Relaxed structures from a DFT study of γ-InSe (R3m) with As on 6.25% of the Se sites (1.1×10²¹ cm⁻³); bulk layered crystal, periodic array of neutral dopants, site beside 3 In (in its layer's lower half, along z), at the undoped r2SCAN+rVV10 lattice

They can include metastable forms, forms that only their symmetry keeps from distorting, and reference structures, such as a clean host or a free molecule. Many lattices were held, and may come from another functional.

A doped cell (In16AsSe15), relaxed in r2SCAN+rVV10 on the undoped crystal's lattice:
{"group": "R3m", "cell": {"a": 8.038, "c": 50.504}, "sites": [["As", "3a", 0, 0, 0.6392], ["In", "3a", 0, 0, 0.0544], ["In", "3a", 0, 0, 0.4994], ["In", "3a", 0, 0, 0.5547], ["In", "3a", 0, 0, 0.9991], ["In", "9b", 0.0006, 0.5003, 0.555], ["In", "9b", 0.0017, 0.5009, 0.0537], ["In", "9b", 0.1667, 0.3334, 0.8329], ["In", "9b", 0.1727, 0.3455, 0.3314], ["Se", "3a", 0, 0, 0.1411], ["Se", "3a", 0, 0, 0.2465], ["Se", "3a", 0, 0, 0.7454], ["Se", "9b", 0.0013, 0.5007, 0.2467], ["Se", "9b", 0.167, 0.3339, 0.0794], ["Se", "9b", 0.167, 0.334, 0.4744], ["Se", "9b", 0.1671, 0.3342, 0.9749]]}

A doped cell (In16AsSe15), relaxed in r2SCAN+rVV10 on the undoped crystal's lattice:
{"group": "R3m", "cell": {"a": 8.038, "c": 50.504}, "sites": [["As", "3a", 0, 0, 0.7484], ["In", "3a", 0, 0, 0.0553], ["In", "3a", 0, 0, 0.4992], ["In", "3a", 0, 0, 0.5547], ["In", "3a", 0, 0, 0], ["In", "9b", 0.0002, 0.5001, 0.5547], ["In", "9b", 0.0017, 0.5008, 0.0005], ["In", "9b", 0.1668, 0.3335, 0.8327], ["In", "9b", 0.1728, 0.3456, 0.3895], ["Se", "3a", 0, 0, 0.141], ["Se", "3a", 0, 0, 0.2464], ["Se", "3a", 0, 0, 0.6422], ["Se", "9b", 0.0003, 0.5001, 0.2465], ["Se", "9b", 0.1668, 0.3336, 0.9749], ["Se", "9b", 0.1671, 0.3342, 0.4743], ["Se", "9b", 0.1674, 0.3347, 0.0794]]}
